Computed values

Calculations on Pt3PdGeSi3 [Pm, No. 6] (+1% biaxial strain in the (010) plane) with PET-MAD-S 1.6 (machine-learned potential) yield a strain energy of 1.563 meV/atom and a mean biaxial stress (tension positive) of 1.681 GPa. With vdW-DF-C09, we obtain for an atomically thin sheet of vanadium oxymonochloride (VOCl) a magnetization M of 0.7 μB per atom. With PET-OMAD-S (machine-learned potential), we obtain for defect chalcopyrite zinc indium selenide (-2% biaxial strain in the (001) plane) a strain energy of 3.341 meV/atom and a mean biaxial stress (tension positive) of -1.047 GPa. Calculations on Li6NBr3 [I4/m] (-3% uniaxial strain along [100]) with HSE06@PBE yield a calculated energy band gap of 3.4 eV. Calculations on Ga4Sb3P [P-43m] (on the lattice of In4Sb3P) with HSE03 yield a calculated energy band gap of 0.0 eV. Calculations on MgZnO2 [P3m1, No. 156] with DFT (PBEsol) yield a volume of 10 Å3/atom. With revPBE, we obtain for Ag2Cu3AuSn2 [Pm, No. 6] (+1% biaxial strain in the (001) plane, other dimensions held) a calculated energy band gap of 0.0 eV. With vdW-DF, we obtain for Mg2CaHgO4 [R3m, No. 160] (at 5 GPa) a calculated energy band gap of 1.6 eV. With SevenNet-l3i5 (machine-learned potential), we obtain for Zn2InAlO5 [P63/mmc] a lowest Γ-point phonon frequency excluding acoustic modes (imaginary reported as negative) of 38.42 cm^-1. Calculations on TiNiGeSi [Pmn21, No. 31] with PET-OMat-S (machine-learned potential) yield a volume of 14 Å3/atom. Calculations on CuFeV4O12 [P-1] (+1% uniaxial strain along [100], other dimensions held) with CHGNet 0.3.0 (machine-learned potential) yield a strain energy of 0.180 meV/atom and a uniaxial stress (tension positive) of 0.459 GPa. Calculations on alarsite (aluminum orthoarsenate) (+2% biaxial strain in the (0001) plane) with PET-OMat-S (machine-learned potential) yield a strain energy of 2.128 meV/atom and a mean biaxial stress (tension positive) of 1.147 GPa. Calculations on Fe3Ni2 [Fmmm, No. 69] with DFT (PBEsol) yield a volume of 11 Å3/atom. Calculations on CuAuRe2O8 [I-4] with DFT (r2SCAN) (remark: doubtful: it includes the strain energy of another functional's geometry) yield an enthalpy of formation of -1.1 eV atom⁻¹. With PBE+U, we obtain for CsRbVF6 [Cmcm, No. 63] a magnetization M of 0.1 μB per atom. Calculations on hcp rhenium (+3% biaxial strain in the (11-20) plane) with EAM (force field) yield a lowest Γ-point phonon frequency excluding acoustic modes (imaginary reported as negative) of 117.2 cm^-1. With DFT (LDA), we obtain for MgY4ScFe2 [R-3m, No. 166] (remark: doubtful: it includes the strain energy of another functional's geometry) an enthalpy of formation of 0.2 eV atom⁻¹. With PET-OMat-S+D3(BJ) (machine-learned potential), we obtain for Zn3In2S6 [P3m1, No. 156] (+0.75% uniaxial strain along [1-100]) a volume of 21 Å3/atom. When unstrained Zn3In2S6 (P3m1) is measured, the volume is 22.29 Å³/atom (diffraction). Calculations on wurtzite cadmium(II) telluride with PBE+SOC yield a CBM effective mass of 0.05 m_e. In experiments on CdTe (zincblende, F-43m), the electron mass is 0.1 m_e. Calculations on PbSiN2 [P3m1, No. 156] (-0.5% biaxial strain in the (0001) plane) with PBE+D3(BJ) yield a hole effective mass mh* harmonically averaged over directions of 0.427 m_e, a strain energy of 0.876 meV/atom and a mean biaxial stress (tension positive) of -1.760 GPa. With DFT (r2SCAN), we obtain for K14Ni2O9 [P1, No. 1] a magnetization M of 0.2 μB per atom. With DFT (PBE), we obtain for Ca3Tb4Mn4Sn13 [P4/m, No. 83] an a of 11.53 Å and a unit-cell edge length c of 4.563 Å. With PET-OMat-S (machine-learned potential), we obtain for Ga5AlP6 [Pm, No. 6] (+1.5% biaxial strain in the (001) plane) a volume of 21 Å3/atom. Calculations on B2 TiRu [Pm-3m] with AM05 yield an enthalpy of formation of -0.7 eV atom⁻¹. As measured, it has a formation enthalpy of -154 kJ/mol (by calorimetry). Calculations on La2ZnTi3O10 [I-4m2, No. 119] (+1% biaxial strain in the (001) plane) with DFT (PBE) yield an out-of-plane strain normal to (001) of -1.445 %. With GW (G₀W₀@PBEsol), we obtain for ZrCoBi [F-43m, No. 216] a calculated energy band gap of 1.2 eV. Calculations on Ta3NbC4 [Pmm2] (+1.5% uniaxial strain along [001]) with PET-MAD-S 1.6 (machine-learned potential) yield a volume of 12 Å3/atom. With DFT (PBE), we obtain for Pb2SnTiO6 [P4/mmm] a volume of 13 Å3/atom. With DFT (PBEsol), we obtain for Hf2ZrSiO8 [I-4m2, No. 119] (+0.75% biaxial strain in the (001) plane) an a of 6.773 Å, a unit-cell edge length c of 6.351 Å, a density ρ of 6.887 g/cm^3, an avg. NN distance rNN of 1.846 Å, a shortest bond length from O to its first coordination sphere of 1.658 Å and an out-of-plane strain normal to (001) of -0.486 %. With DFT (LDA), we obtain for MgLiSn [F-43m, No. 216] (+2% uniaxial strain along [111]) an electronic DOS in a window of about ±0.2 eV centered on the Fermi energy of 0.427 states/eV per atom, an average Fermi velocity of 8.398 10⁵ m/s, a strain energy of 1.228 meV/atom and a uniaxial stress (tension positive) of 0.912 GPa. Calculations on Pb5C4Ge [Imm2] with DFT (PBEsol) yield a volume of 21 Å3/atom. With DFT (LDA), we obtain for SnO2 [Fd-3m] an enthalpy of formation of -1.4 eV atom⁻¹. As measured, SnO2 (cassiterite, P42/mnm) has a formation enthalpy of -580.8 kJ/mol, or -2.007 eV/atom (298 K).